{"compound": "Ta2CuTlSe4", "space_group": "No. 160", "method": "r²SCAN", "volume per atom [Å³ per atom]": 21.1}
{"compound": "PbBr2", "space_group": "Fm-3m", "method": "DD-RSH-CAM with spin-orbit coupling", "calculated band gap [eV]": 3.53, "experimental value": "PbBr2 (Pnma): band gap 4.1 eV (8 K, two-photon excitation spectroscopy)"}
{"compound": "mercuric bromide (HgBr2)", "space_group": "No. 166", "method": "r²SCAN", "E_f [eV/atom]": -0.54, "experimental value": "HgBr2 (orthorhombic, Cmc21): formation enthalpy -166.2 kJ/mol, or -0.5742 eV/atom (298.15 K)"}
{"compound": "Ba2TlNaTe4", "space_group": "No. 121", "method": "r2SCAN+rVV10", "total magnetic moment per atom [μ_B/atom]": 0.00}
{"compound": "MgZrO3", "space_group": "R-3", "method": "r²SCAN", "E_f [eV/atom]": -3.36}
{"compound": "Zr2LuN", "space_group": "No. 156", "method": "r2SCAN+rVV10", "volume per atom [Å³ per atom]": 18.8}
{"compound": "Zr2Li6O7", "space_group": "No. 15", "method": "r²SCAN", "E_f [eV/atom]": -2.78}
{"compound": "ScLi3C4", "space_group": "No. 71", "method": "r²SCAN", "volume per atom [Å³ per atom]": 11.9}
{"compound": "Pt2Ir2B", "space_group": "No. 156", "method": "r²SCAN", "volume per atom [Å³ per atom]": 13.2}
{"compound": "PtSrB", "space_group": "No. 198", "method": "a learned potential, which relaxed it where DFT didn't", "volume V from ML-potential-only geometry optimization [Å³ per atom]": 18.28, "formation energy after relaxation with a machine-learned potential only [eV/atom]": -0.463, "ΔE_hull from MLFF-only structural relaxation [meV/atom]": 188}
{"compound": "RbKLa2Ti4O12", "space_group": "Amm2", "method": "r²SCAN", "volume per atom [Å³ per atom]": 12.1}
{"compound": "Sr2K7P", "space_group": "No. 164", "method": "r²SCAN", "total magnetic moment per atom [μ_B/atom]": 0.00}
{"compound": "Hf2Ni2SeS3", "space_group": "No. 156", "method": "HSE", "calculated smallest direct band-gap energy E_g,dir [eV]": 1.10}
{"compound": "AlRuY2", "space_group": "No. 225", "method": "a learned potential, Reuss's bound at 300 K, on a structure that the potential relaxed and DFT didn't", "bulk modulus in the Reuss approximation at 300 K computed with a machine-learned force field [GPa]": 89}
{"compound": "ZrCdCs2Se4", "space_group": "No. 70", "method": "r²SCAN", "E_f [eV/atom]": -1.31}
{"compound": "MoSnO4", "space_group": "No. 198", "method": "r2SCAN+rVV10", "dn_avg/dP [10⁻³ per GPa]": 41.99, "stress-optical constant C_max [per TPa]": 25.44, "max. AOFM for longitudinal acoustic waves [10⁻¹⁵ s³/kg]": 66.6, "maximum Brillouin figure of merit n⁷p²/(ρv) [10⁻⁹ m² s/kg]": 1169.8}